Computed values

PBE gives the (110) surface plane of tetragonal Fe2PtPd [P4/mmm] (5.8 Å thick) a computed band gap of 0.00 eV.
LDA predicts that the (001) surface of anhydrite (CaSO4) [Cmcm] (7.0 Å film) has a computed minimum direct band gap of 6.063 eV.
PET-OMAD-S (machine-learned potential) predicts that the neutral V_Ti defect in triclinic TiNbCN [P-1] (32-site supercell, all Δμ = 0 relative to the elemental phases) has a formation energy E_f of 5.11 eV.
In experiments on GaS (P63/mmc), the volume is 21.57 Å³/atom (diffraction). PBE+D3(BJ) predicts that rhombohedral GaS [R-3m] has a mean atomic volume of 21.5 Å³ per atom.
PBE gives the (110) surface plane of tetragonal Na2ClF [P4/mmm] (13.3 Å thick) a conduction band minimum below the vacuum level of 1.71 eV.
LDA predicts that the Sn_In defect in tetragonal Pd8In2Se [P4/mmm] (x_Sn = 25%) has a cell parameter a of 3.975 angstrom, a c lattice constant of 10.83 angstrom, a doped-site bond distance d_avg, averaged over the 12 nearest neighbours of 2.789 angstrom and a change in average atomic volume of 0.163 %.
LDA gives the (001) surface plane of bridgmanite (MgSiO3) (9.5 Å thick) a surface energy per unit area of 1.76 J/m2.
PBE predicts that cubic Li4Na3AgS4 [P-43m] has a hole effective mass (harmonic mean over directions) of 0.811 m₀, a Voigt–Reuss–Hill shear modulus of 12.67 GPa, a Hill Young's modulus EH of 34.13 GPa, a Γ-point frequency of the computational cell's topmost phonon branch of 342.2 cm⁻¹ and an enthalpy of mixing ΔH_mix from the F-43m end members LiAgS and LiNaS of 3.255 meV per atom.
HSE06@PBE predicts that a two-dimensional (2D) nanosheet of orthorhombic GaTeCl [Pnnm] (2-layer-thick film) has a computed minimum direct band gap of 3.204 eV.
LDA gives the (100) surface of Mo2CSi [Pmn21] (8.9 Å film) (remark: doubtful: it includes the strain energy of another functional's geometry) a surface energy per unit area of 3.13 J/m2.
PBE predicts that W substituting for Nb (4-fold site) in Nb8N5 [Cmmm] (1 in 16) has a density of states within about 0.4 eV of the Fermi energy of 0.539 states/eV per atom.
LDA gives N substituting for O (7-fold site) in Cs2RbTaO8 [I-42m] (1 in 16) a cell parameter a of 7.219 angstrom, a c lattice constant of 7.734 angstrom, a mean separation between the doped site and its nearest neighbour (NN) of 1.355 angstrom and a change in average atomic volume of 0.803 %.